Simulation summary

- CrPt₁₂Sn₃ (No. 123): r²SCAN calculated bandgap energy 0.0 eV
- IrCo₈ (No. 139), at a pressure of 4 GPa: GGA-PBEsol calculated bandgap energy 0.0 eV
- Zr₃S₂Se₂Te₂ (No. 156), P3m1 configuration, 21% heteroatomic pairs: rev-vdW-DF2 (remark: doubtful: a label or description may not fit the structure that was computed) calculated bandgap energy 0.0 eV
- CaHfSiGeO7 (P1): vdW-DF-C09 calculated bandgap energy 4.5 eV
- IF₅ (No. 36): LDA calculated bandgap energy 4.8 eV
- Sr₂Hg₃ZnGa₄ (No. 115): HSE calculated bandgap energy 0.0 eV
- AsGaO₃ (No. 99): r2SCAN+D3(BJ) calculated bandgap energy 1.0 eV
- YScTl₂Te₄ (No. 10): HSE calculated bandgap energy 0.8 eV
- Zr₂SnS₆ (No. 164), -1.2% (0001) biaxial strain: CAM-B3LYP calculated bandgap energy 4.4 eV
- SnGeSi₃ (No. 12): HSE calculated bandgap energy 0.9 eV
- CrVF6 (R-3), on the lattice of CrMoF6: HSE calculated bandgap energy 3.7 eV
- SnPb₂STe₂ (No. 164): r²SCAN calculated bandgap energy 0.5 eV
- β-InSe (No. 194), +1% (0001) biaxial strain: PBEsol+D3 calculated bandgap energy 0.2 eV; vs experiment: unstrained InSe (P63/mmc): band gap = 1.27 eV (300 K, optical absorption)
- Mg2Cd3S3Se2 (R3m): GGA-PBEsol calculated bandgap energy 0.9 eV
- Ni₂CuSe₆ (No. 12), uniaxially strained by +2% along [010], zero transverse strain: HSE12 calculated bandgap energy 0.0 eV
- Ta₃Co₅ (No. 65), -2.4% [010] uniaxial strain: r²SCAN calculated bandgap energy 0.0 eV
- Sn₄PbSe₅ (No. 87), uniaxially strained by +2.4% along [100], zero transverse strain: r²SCAN calculated bandgap energy 0.0 eV
- URuB₄ (No. 65), uniaxially strained by +3% along [001], zero transverse strain: HSEsol calculated bandgap energy 0.0 eV
- Hf₃Ti₂Se₉Te (No. 156), uniaxially strained by -4.5% along [11-20], zero transverse strain: OFR2 calculated bandgap energy 0.0 eV
- SrMgAg₂In₂ (No. 164), +0.5% (0001) biaxial strain: r2SCAN+SOC calculated bandgap energy 0.0 eV
- L12 Pt₃Al, +1% (111) biaxial strain: optB88-vdW calculated bandgap energy 0.0 eV
- C2H6Br5SeTa (Cmc21): r2SCAN+rVV10 calculated bandgap energy 2.2 eV
- Ag₃PS₄ (No. 31), uniaxially strained by -3.6% along [010], zero transverse strain: r²SCAN calculated bandgap energy 1.8 eV; vs experiment: unstrained Ag3PS4 (Pmn21): optical gap = 2.43 eV (at room temperature, by diffuse reflectance)
- NdAlSi₂ (No. 164), +1.6% (0001) biaxial strain: GGA-PBEsol calculated bandgap energy 0.0 eV